PBEsol predicts that AuNiSb₄ (space group P4/mmm) has a V/N of 23.5 A^3/atom.

r2SCAN predicts that Ga₄SbBi₃ (space group P4̄3m) has a V/N of 31.2 A^3/atom.

HSE06 predicts that Co₂FeS₄ (space group C2/m) (remark: doubtful: the cell isn't fully relaxed) has a V/N of 15.5 A^3/atom.

PBEsol predicts that InAgSe₂ (space group Pm) (ordering with Pm symmetry, 67% of pairs unlike) has a V/N of 27.3 A^3/atom. In the lab, InAgSe2 (I-42d) shows a volume of 27.27 Å³/atom (diffraction).

HSE06 predicts that Co₂Cr (space group Cmcm) has a V/N of 10.1 A^3/atom.

r2SCAN predicts that A15 Nb₃Sb (-2% [001] uniaxial strain) has a V/N of 18.2 A^3/atom. In experiments on unstrained Nb3Sb (Pm-3n), the volume is 18.24 Å³/atom (diffraction).

PET-OMat-S (machine-learned potential) predicts that V₂MgO₅ (space group Cmcm) (+2.4% [001] uniaxial strain) has a V/N of 13.4 A^3/atom.

PET-OMAD-S (machine-learned potential) predicts that ordered Ba₀.₅Ca₀.₅Al₂Se₂Te₂ (space group C222) (+1.5% [010] uniaxial strain) has a V/N of 29.9 A^3/atom.